Calculated properties

Crystal  Symmetry  System  Functional  Cell volume per atom [Å^3/atom]  observed
CuPbSc  P63mc, No. 186  -  PET-OMat-S (machine-learned potential)  20  -
rhombohedral dibismuth triselenide  -  uniaxially strained by +1% along [11-20]  HSE06+D3  29  unstrained Bi2Se3 (R-3m): volume 28.38 Å³/atom (diffraction)
strontium orthogermanate  Fddd, No. 70  uniaxially strained by +0.8% along [100]  r2SCAN meta-GGA  16  -
O9V4  Pnma, No. 62  uniaxially strained by +1.5% along [010]  MACE-MPA-0 (machine-learned potential)  12  unstrained O9V4 (Pnma): volume 11.76 Å³/atom (diffraction)